[r2SCAN] Ti4C2AsP in P-6m2, (11-20) surface, 4.7 Å film: calculated E_gap = 0.0 eV
[HSE06] Ta3Nb2W5(110) in P2/m, 9.5 Å slab: workfunction = 4.0 eV
[optB88-vdW] Mg3Cd2HgS6 in Cm, neutral Cd monovacancy (site 2 of 2), supercell size: 36 atoms, reference: pure elements (remark: doubtful: it includes the strain energy of another functional's geometry): E_form = 4.1 eV
[r2SCAN] Fe6PtPdNi2 in P4mm, Fe-site Cr (site 3 of 6), with 16.7% chromium: electronic DOS in a window of about ±0.4 eV centered on the Fermi energy = 0.717 states/eV per atom, spin polarization near the Fermi level = -23.01 %, total spin moment m_s of the cell = 19.93 μB, maximum site-projected spin moment = 3.239 μB
[HSE06] TaNb5As2P4 in Cm, neutral Nb monovacancy (site 3 of 5), cell size N_atoms = 36: electronic DOS in a window of about ±0.4 eV centered on the Fermi energy = 0.298 states/eV per atom
[SOGGA11] Zr2PS2 in R-3m, S-site C, 1 of 14 replaced: electronic DOS in a window of about ±0.4 eV centered on the Fermi energy = 0.276 states/eV per atom
[r²SCAN+rVV10] Nb2Co2In(100) in P4/mbm, 3.5 Å slab: surface energy γ = 2.3 J/m²
[TM] dimolybdenum carbide (Mo2C) in P-31m: electronic DOS in a window of about ±0.4 eV centered on the Fermi energy = 0.647 states/eV per atom
[optB88-vdW] KIrTeSe in C2/m (remark: doubtful: it includes the strain energy of another functional's geometry): mixing enthalpy with respect to R-3m KIrTe2 and R-3m KIrSe2 = 25.91 meV per atom
[PBEsol] Ru7Co3 in P-6m2, Co-site Ga (site 2 of 2), with 11.1% gallium: electronic DOS in a window of about ±0.4 eV centered on the Fermi energy = 0.999 states/eV per atom, spin polarization near the Fermi level = -5.73 %, total spin moment m_s of the cell = 8.612 μB, maximum site-projected spin moment = 1.178 μB
[HSE06] InGaAl4P2Sb4 in Cm: electron effective mass m* = 0.21 m_0
[LDA] InGa4Sb5(100) in I-4, 19.6 Å slab (remark: doubtful: it includes the strain energy of another functional's geometry): surface energy γ = 0.8 J/m²
[r²SCAN+rVV10] famatinite-type InGa3N4 (remark: doubtful: it includes the strain energy of another functional's geometry): formation enthalpy = -0.5 eV/atom
[r²SCAN+SOC] Sc6Ag5Bi in C2/m: electronic DOS in a window of about ±0.4 eV centered on the Fermi energy = 0.883 states/eV per atom
[N12-SX] cesium nonachlorodibismuthate (Cs3Bi2Cl9) in P321, (10-11) face, 10.8 Å slab: calculated E_gap = 4.0 eV; vs lab value: bulk Cs3Bi2Cl9 (Pnma): optical gap 3.02 eV (UV-vis absorption)
[r2SCAN] BaMg2FeH8(10-10) in P-3m1, 11.7 Å slab: ionization potential = 4.0 eV
[PBEsol] Pd3PtCu2Al2 in Fmm2: electronic DOS in a window of about ±0.4 eV centered on the Fermi energy = 0.264 states/eV per atom, modulus of rigidity (Hill average) = 68.24 GPa, Young's modulus E in the Hill approximation = 182.9 GPa, maximum zone-centre vibrational frequency of the computational cell = 343.0 1/cm, mixing enthalpy with respect to Pmmm Pt2CuAl and Pmmm Pd2CuAl = -5.669 meV per atom, ν_H = 0.340
[PET-OMat-S (machine-learned potential)] Mg2AuSn in P4/mmm: modulus of rigidity (Hill average) = 10.20 GPa, Young's modulus E in the Hill approximation = 28.75 GPa, elastic constant C11 = 91.12 GPa, elastic constant C12 = 32.72 GPa, elastic constant C13 = 49.40 GPa, elastic constant C33 = 50.55 GPa
[r²SCAN+D3(BJ)-ATM+SOC] La2Cu2Al3Ga3 in C2: formation enthalpy = -0.6 eV/atom
[MS-B86bl] GaAl4B3P8 in Cm, neutral Ga self-interstitial, supercell size: 32 atoms, reference: pure elements (remark: doubtful: it includes the strain energy of another functional's geometry): E_form = 3.3 eV
[GFN1-xTB (tight binding)] SnSi5C3Ge3 in Pmm2, neutral Sn-on-Si antisite (site 4 of 5), 48-atom cell: electronic DOS in a window of about ±0.4 eV centered on the Fermi energy = 0.086 states/eV per atom
[PBEsol] MnFe3PtNi3 in Imm2: polycrystalline longitudinal elastic wave velocity v_l = 5.467 km s⁻¹, v_t (polycrystal) = 3.040 km s⁻¹, Debye temperature (elastic) = 446.8 K
[PBEsol+D3] InSbSeTe2 in R-3m, sheet, 1 layer: calculated minimum direct band gap = 0.658 eV
[SevenNet-l3i5 (machine-learned potential)] MoRh2Cu in I4/mmm: elastic constant C44 = 85.83 GPa, ν_H = 0.383, polycrystalline longitudinal elastic wave velocity v_l = 5.013 km s⁻¹, v_t (polycrystal) = 2.182 km s⁻¹, Debye temperature (elastic) = 304.0 K
[SOGGA] NiTaO4(110) in I4_1md, 9.3 Å slab: calculated E_gap = 0.3 eV
[PBEsol] VRuCoGa in F-43m: Debye temperature (elastic) = 382.7 K
[r2SCAN] Sc4PtZn2Ga in R-3m, Sc-site Hf (8-fold site), 1 of 16 replaced: energy of substitution = 0.6 eV
[r²SCAN+rVV10] NaAgTeI6 in R3: electron effective mass m* = 2.55 m_0
[BLYP] ZrTaC2(010) in Pmmn, 4.6 Å slab (remark: doubtful: it includes the strain energy of another functional's geometry): surface energy γ = 1.3 J/m²
[TASK] Na2Ga2GeS6 in Fdd2, Ge-site Pb, 1 of 4 replaced: calculated largest spacing between adjacent energy levels near the Fermi level = 2.373 eV, calculated occupied-unoccupied gap = 2.373 eV; vs lab value: undoped Na2Ga2GeS6 (orthorhombic, Fdd2): band gap 3.1 eV
[HSE06] Mg2CdHgTe4 in P3m1, In substituting for Hg, 1 in 4 (remark: doubtful: the k-mesh, or the interpolation on it, may be too coarse): calculated largest spacing between adjacent energy levels near the Fermi level = 1.137 eV
[r2SCAN] 2H delafossite silver aluminum oxide, Ag-site Mo, 1 of 8 replaced: total spin moment m_s of the cell = 5 μB